Simulation summary

formula & space group & functional & result & experimental value \\
\hline
barium scandium tungsten oxide Ba3Sc2WO9 & P-3m1 & HSE06+BSE & exciton binding energy (lowest direct state) 0.732 eV; index of refraction n at a wavelength of 589 nm accounting for electron-hole attraction 2.210 & - \\
LaNbO4 (lanthanum orthoniobate) & Cmc21 & B3LYP & calculated Eg^dir 5.039 eV & LaNbO4 (monoclinic fergusonite, C2/c): band gap = 4.35 eV (powder, UV-vis diffuse reflectance) \\